Computed values

Within r2SCAN+rVV10, CoNi₃GeSi₃ (R3) is found to have an E_f of -0.3 eV atom⁻¹.
MgMnW₂O₈ (P2) (magnetic configuration: parallel) was studied in TASK, where its maximum local spin moment equals 4.522 Bohr magnetons.
Within DFT (r2SCAN), Au₂HfS₂Se (C2/m) (remark: doubtful: it includes the strain energy of another functional's geometry) is found to have an E_f of -0.8 eV atom⁻¹.
Ru₉Pt (P6̄m2) (under 5 GPa pressure) was studied in DFT-PBEsol, where its density of states within about 0.2 eV of the Fermi energy equals 0.835 states/eV per atom.
Within DFT-PBEsol, B2 AgSc (Pm-3m) (-1% biaxial strain in the (001) plane) is found to have a volume of 19 Å³/atom. Experiment gives unstrained AgSc (Pm-3m) a volume of 19.86 Å³/atom (diffraction).
Within r2SCAN+D4, La₂Te₂S (R3̄m) ((0001) biaxial strain, ε = -1.5%) is found to have a volume of 35 Å³/atom.
Within DFT (r2SCAN), BiTl2FeO6 (R3) (remark: not the ground state) is found to have a volume of 14 Å³/atom.
Within GW (G₀W₀@r2SCAN), PNO₂F₆ (C2/m) (under 1 GPa pressure) is found to have a calculated smallest direct gap of 9.733 eV.
Within DD-RSH-CAM, magnesium titanate (Cmcm) (same cell size and shape as MgSiO₃) is found to have a calculated smallest direct gap of 4.392 eV. In experiments on unstrained MgTiO3 (geikielite, R-3), the band gap is 3.7 eV.
Within MS0, CaO (P63/mmc) is found to have an effective mass of electrons of 0.86 mₑ. In experiments on CaO (phase not stated), the electron mass is 0.5 m_e (700 K, Hall mobility).
Within DFT (LDA), TaNbAs₂ (Imm2) is found to have an arithmetic mean of the Voigt and Reuss shear moduli of 100.6 GPa, a VRH-averaged elastic modulus E of 256.8 GPa, a Poisson's ratio (Voigt–Reuss–Hill average) of 0.277, a longitudinal wave velocity of the polycrystalline aggregate of 5.601 km/s, a polycrystalline transverse sound velocity of 3.112 km/s and a ΘD (elastic) of 401.8 K.
Within GAM, LaAu2Cd2 (I4/mmm) is found to have an E_f of -0.3 eV atom⁻¹.
HgZnSeTe (P1) (ordered, space group P1, 58% unlike pairs) was studied in DFT-PBEsol, where its E_f equals -0.3 eV atom⁻¹.
CsAuZnSe2 (Cmme) was studied in DFT-PBEsol, where its frequency of the lowest Γ-point optical mode (negative values denote imaginary frequencies) equals 38.32 cm-1.
NbRu₄Ge₃ (I4/mmm) was studied in GAM, where its E_f equals -0.5 eV atom⁻¹.
Fe₂MnPd (Fm3̄m) (under 5 GPa pressure) was studied in DFT (r2SCAN), where its magnetic moment equals 2.5 μB/atom.
Within r2SCAN+rVV10, Ti₅Co₄Al (P4/mmm) is found to have an E_f of -0.4 eV atom⁻¹.
Ca₂LaPt₂PdGa₃ (Amm2) was studied in vdW-DF-cx, where its density of states within about 0.2 eV of the Fermi energy equals 0.506 states/eV per atom.
CuInSn (P4mm) (under 2 GPa pressure) was studied in SCAN, where its calculated band gap Eg equals 0.0 eV.
Within PET-MAD-S 1.6 (machine-learned potential), Cs₂PdF₆ (Fm3̄m) is found to have an E_f of -2.4 eV atom⁻¹.
Within OFR2, Ti₃SnC (Pm3̄m) is found to have a density of states within about 0.2 eV of the Fermi energy of 1.121 states/eV per atom.
Within SevenNet-l3i5 (machine-learned potential), VSn₂ (P6₂22) is found to have a volume of 21 Å³/atom. Experiment gives VSn2 (Fddd) a volume of 20.24 Å³/atom (diffraction).
Y₂WMoGe₂C (Cm) (uniaxial strain ε = +1.5% along [001]) was studied in DFT (r2SCAN), where its largest Ge–ligand distance in the first coordination shell equals 2.686 Å and its strain averaged over the two transverse directions equals -0.427 %.
MgPd₅Al₄ (P4/mmm) ((100) biaxial strain, ε = -1%) was studied in DFT (r2SCAN), where its density of states within about 0.2 eV of the Fermi energy equals 0.323 states/eV per atom and its ⟨σ∥⟩ (tension positive) equals -1.517 GPa.
Ni₈Bi₂P (Immm) was studied in HISS, where its density of states within about 0.4 eV of the Fermi energy equals 0.407 states/eV per atom.
Within r2SCAN+D3(BJ), C₅H₆IN₃O₂ (P2₁2₁2₁) (under 2 GPa pressure) is found to have a calculated band gap Eg of 1.7 eV. Measurements on C5H6IN3O2 (P212121) at ambient pressure find an optical gap of 2.53 eV (UV-Vis transmission cutoff).
ZrPtAu₇ (Imm2) was studied in EAM (force field) (remark: without LO-TO splitting), where its highest optical phonon frequency at Γ equals 156 cm-1.
Within PBEsol+DMFT, Sr₂PtNiO₆ (R3̄) ((112̄0) biaxial strain, ε = -0.5%) is found to have a maximum long-time d-shell magnetic moment in the paramagnetic phase of 0.252 Bohr magnetons and a max. instantaneous d moment of 1.281 Bohr magnetons.
Nb₃Ta₂Mo₂ (R3̄m) was studied in PET-OMAD-S (machine-learned potential), where its volume equals 17 Å³/atom.
Within PET-OMat-S (machine-learned potential), Bi2SbS4 (Imma) is found to have an arithmetic mean of the Voigt and Reuss shear moduli of 18.03 GPa, a VRH-averaged elastic modulus E of 47.97 GPa, a Poisson's ratio (Voigt–Reuss–Hill average) of 0.330, a longitudinal wave velocity of the polycrystalline aggregate of 3.488 km/s, a polycrystalline transverse sound velocity of 1.757 km/s and a ΘD (elastic) of 195.2 K.
Within DFT-PBEsol, Ir₄Rh₂NiAl₇ (C2/m) is found to have a frequency of the lowest Γ-point optical mode (negative values denote imaginary frequencies) of 95.34 cm-1.
C₃₀H₁₀F₆N₂O₄S₂ (P2₁/c) (under 4 GPa pressure) was studied in rVV10 (remark: doubtful: the cell isn't fully relaxed), where its frequency of the lowest Γ-point optical mode (negative values denote imaginary frequencies) equals 48.93 cm-1.